First-principles data

| Compound | Space group | Case | experiment | Functional | Remark | Result |
|---|---|---|---|---|---|---|
| L10 RhTi | - | biaxial ε∥ = -2%, (001) plane | unstrained RhTi (P4/mmm): volume 14.95 Å³/atom (diffraction) | CHGNet 0.3.0 (machine-learned potential) | - | volume 15 Å³/atom |
| ordered CuInS1.5Te0.5 | C2 | at 2 gigapascals | - | HSE06 | - | longest distance from In to its first shell of neighbours 2.726 Å; change in volume -3.331 % |
| HfPb4Ba2O8 | I4/mmm | at 9 gigapascals | - | HSE06 | - | lattice constant a 7.157 Å; lattice constant c 10.15 Å; density 9.003 g/cm³; mean distance to the nearest neighbour 2.327 Å; shortest distance from O to its first shell of neighbours 2.080 Å; longest distance from O to its first shell of neighbours 2.538 Å |
| AuIrF6 | R-3 | - | - | SevenNet-0 (machine-learned potential) | doubtful: it relaxed to a cell whose proportions differ from the given one's by over 8% | formation energy -1.2 eV/atom |
| ZnPdCoCa2 | Imm2 | - | - | PET-OMat-S (machine-learned potential) | - | bulk modulus 61 GPa |
| BaSb2O6 | P-31m | - | - | PBE0@PBE | - | theoretical smallest direct gap 5.561 eV |
| Pt5Pd2Zn | I4/mmm | -2.4% biaxial strain in the (100) plane | - | PET-OMAD-S (machine-learned potential) | - | volume 14 Å³/atom |
| rhombohedral BaBiO3 | R-3 | +3.6% shear strain between [0001] and [11-20] | - | HSE06 | doubtful: the cells may differ in a second way, such as a distortion that only some of them made, so their differences needn't come from the stated change | theoretical smallest direct gap 1.992 eV; energy relative to the unstrained cell 2.015 meV/atom |